Compound	Symmetry	System	Method	Atomic volume [Å^3/atom]	measured
rhombohedral ZrHfSe4	R-3m, no. 166	biaxially strained by +1.5% in the (0001) plane	PBEsol	21.5	-
tetragonal NiAg	P4/mmm, no. 123	-	PBEsol	13.4	-
zincblende MgTe	-	-	PET-OMat-S+D3(BJ) (machine-learned potential)	33.1	MgTe (P63mc): volume = 32.42 Å³/atom (diffraction)
10H-SiC	P3m1	-	PET-MAD-S 1.6 (machine-learned potential)	10.4	volume = 10.34 Å³/atom (diffraction)
orthorhombic Zr2SnPb3O9	Cmmm, no. 65	-	PBEsol	14.0	-
rhombohedral TiNi4Si3	R3, no. 146	-	RPBE	12.4	-
orthorhombic Ti2ZrHfO8	Pmm2, no. 25	-	MACE-MPA-0 (machine-learned potential)	10.3	-
hexagonal HfSiC2	P63mc, no. 186	biaxially strained by +0.5% in the (0001) plane	LDA	12.8	-
rhombohedral Sn2InAgLi4	R-3m, no. 166	-	PBEsol	17.7	-
tetragonal TaGaSr2O6	I4/m, no. 87	biaxially strained by +1% in the (001) plane	PET-OMat-S+D3(BJ) (machine-learned potential)	12.6	unstrained TaGaSr2O6 (I4/m): volume = 12.27 Å³/atom (298 K, diffraction)
YSc2InN4	I4/mmm	+2.25% uniaxial strain along [100]	PBEsol	12.6	-
monoclinic Nb3TaP4	C2, no. 5	-2% [100] uniaxial strain	PBEsol	15.4	-
InLiMoO4	Cm	-	PBE	19.6	-
tetragonal CdYCsN2	P-4m2, no. 115	-	PET-MAD-S 1.6 (machine-learned potential)	24.9	-
cubic PbLa3	Pm-3m, no. 221	-	PET-OMat-S (machine-learned potential)	32.8	-
Cu2MgHfO4	P-3m1	-	PBE	13.3	-
orthorhombic GaInAg2Te4	Ama2, no. 40	-	SevenNet-l3i5 (machine-learned potential)	33.8	-
Eu5CuPb3	P63/mcm	-	PBE+U	34.2	-
orthorhombic AlH3	Pnnm, no. 58	+1% [100] uniaxial strain	vdW-DF	10.2	unstrained AlH3 (Pnnm): volume = 9.52 Å³/atom (293 K, diffraction)
trigonal BeCd2SeTe2	P3m1, no. 156	-	PBE	29.2	-
orthorhombic SnTiSrBaO6	Pmmm, no. 47	at p = 5 GPa	PET-OMat-S+D3(BJ) (machine-learned potential)	12.9	-
orthorhombic NbTa2HfC4	Cmmm, no. 65	-	r²SCAN+rVV10	11.4	-
orthorhombic Ni2Pt3Fe	Pmmm, no. 47	-	PBE	13.6	-
cubic Cu2Ni	Fm-3m, no. 225	-	PBE	13.8	-
monoclinic Al3Ga3InP7	Cm, no. 8	-	GFN1-xTB (tight binding)	22.4	-
rhombohedral graphite (C)	-	initial structure: R-3m, variant 2	LDA	8.5	volume = 8.74 Å³/atom (diffraction)
orthorhombic SnTiSi2O8	Immm, no. 71	-	MACE-MPA-0 (machine-learned potential)	9.7	-
rhombohedral TaNaO3	R-3, no. 148	-	PBEsol	12.9	TaNaO3 (Pnma): volume = 11.74 Å³/atom (diffraction)
L10-ordered MnIr	-	-	PBE	13.3	volume = 13.53 Å³/atom (diffraction)
orthorhombic NiIrGeSi	Pmn21, no. 31	-	PBEsol	13.8	-
NaCl-type CdSe	-	initial space group Pmmn	LDA	21.4	CdSe (P63mc): volume = 28.05 Å³/atom (diffraction)
hexagonal AlBN2	P-6m2, no. 187	-	PBE+D3	11.5	-